Benchmark for As2SO6 (P21212)

Volume
- calculated, HSE06+D3: 14.03 Å³/atom
- calculated, r²SCAN+D4: 14.11 Å³/atom
- calculated, r²SCAN+rVV10: 13.95 Å³/atom
- experiment: 14.31 Å³/atom (diffraction)